Calculations on orthorhombic CaCdZn₂Se₄ (space group Pmm2) with DFT-HSE06 yield a computed smallest direct gap of 2.269 eV.
With DFT-HSE06, we obtain for Rb2KIrBr6 (space group Fm-3m) a ΔEf of -1.34 eV/atom.
With PET-OMat-S (machine-learned potential), we obtain for tetragonal K₂MnH₅ (space group P4/mmm) (remark: not the ground state) an elastic-constant Debye temperature TD of 402.6 K.
Calculations on monoclinic Mg₃Cd₃HfO₈ (space group C2/m) with DFT-r2SCAN yield a highest Γ-point phonon frequency of the simulation cell of 632.7 cm⁻¹ and a mixing energy relative to Mg₆HfO₈ and Cd₆HfO₈ in the Fm3̄m structure of 71.12 meV per atom.
With rVV10, we obtain for LiAlSe2 (space group P-4m2) a c13 of 14.64 GPa, a c33 of 22.05 GPa, a c44 of 11.46 GPa and an isotropic Poisson ratio (VRH) of 0.233.
With rSCAN, we obtain for In3Pb (space group Pm-3m) (remark: doubtful) a mean density of states in a window of roughly ±0.2 eV centred on EF of 0.384 states/eV per atom and a mean Fermi velocity ⟨vF⟩ of 10.65 10⁵ m/s.
With MACE-MPA-0 (machine-learned potential), we obtain for cubic Ti₃Rh (space group Fm3̄m) (remark: not the ground state) a bulk modulus of 153 GPa.
Calculations on cubic VRu₂Cd (space group Fm3̄m) (at p = 10 GPa) with DFT-PBEsol yield a lowest zone-center optical phonon frequency (negative if imaginary) of 141.2 cm⁻¹.
With DFT-HSE06, we obtain for CuInSn (space group P42/mmc) a mean density of states in a window of roughly ±0.2 eV centred on EF of 0.352 states/eV per atom.
Calculations on tetragonal LaNi₂Ge₂ (space group I4/mmm) with HISS+SOC yield a computed E_gap of 0.00 eV. Experiment gives LaNi2Ge2 (I4/mmm) a band gap of 0 eV (a metal, no gap).
With DFT-r2SCAN, we obtain for In2NP (space group P3m1) an atomic volume of 20.3 Å³/atom.
Calculations on AgAlS2 (space group P3m1) (-2.4% biaxial strain in the (11-20) plane) with WC yield an atomic volume of 17.6 Å³/atom. When unstrained AgAlS2 (P3m1) is measured, the volume is 18.14 Å³/atom (diffraction).
Calculations on cubic ErPtBi (space group F4̄3m) with CHGNet 0.3.0 (machine-learned potential) yield an atomic volume of 25.2 Å³/atom.
With DD-r2SCANH, we obtain for CsRbAg2Te2 (space group P-3m1) a computed smallest direct gap of 1.329 eV.
With PET-MAD-S 1.6 (machine-learned potential), we obtain for cristobalite-type boron arsenate (biaxially strained by -1.2% in the (110) plane) a lowest zone-center optical phonon frequency (negative if imaginary) of 214.1 cm⁻¹, a mean phonon thermal conductivity κph at a temperature of 300 K of 41.09 W/m·K, a lattice thermal conductivity κ⊥ (normal to c) at 300 K of 43.52 W/m·K, a lattice contribution to the c-axis thermal conductivity at 300 K of 36.22 W/m·K and an isotropic average of the lattice thermal conductivity tensor at 300 K in the absence of isotopic disorder of 41.22 W/m·K.
Calculations on tetragonal ZrTiTa₂Si₂ (space group I4mm) with DFT-HSE06 (remark: doubtful: the cell and its end members may not have kept one structure) yield a mixing energy relative to ZrTaSi and TiTaSi in the I4/mmm structure of 16.81 meV per atom.
With DFT (LDA), we obtain for tetragonal CdSb₂ (space group I4₁22) (biaxially strained by -0.75% in the (110) plane) a computed E_gap of 0.00 eV.
With DFT-HSE06, we obtain for tetragonal MgAl₂Se₄ (space group P4̄2m) a computed E_gap of 3.09 eV.
Calculations on Sc2Rh6B (space group Fm-3m) (on the lattice of Ti2Rh6B) with DFT-r2SCAN yield an intrinsic resistivity at 300 K of 9.6 micro-ohm cm.
With TM, we obtain for tetragonal Zr₂N₂O (space group I4/mmm) a computed smallest direct gap of 2.037 eV.
With DFT-r2SCAN, we obtain for tetragonal AgCa₂GaSe₄ (space group I4̄2m) a ΔEf of -1.24 eV/atom.
Calculations on tetragonal AgZn₂AlS₄ (space group I4̄2m) with PET-MAD-S 1.6 (machine-learned potential) yield a bulk modulus of 70 GPa.
With DFT-r2SCAN, we obtain for rhombohedral La₂CuAg (space group R3m) a ρ of 6.331 g/cc, an average nearest-neighbor distance of 3.035 Å, a cell parameter a of 4.247 Å, a unit-cell edge length c of 22.63 Å and a mean bond length between the Cu site and its 6 nearest neighbours of 2.992 Å.
Calculations on NaHSe (space group P21/m) with DFT (LDA) yield a transverse acoustic velocity vT in polycrystalline form of 1.766 km s⁻¹ and an elastic-constant Debye temperature TD of 226.4 K.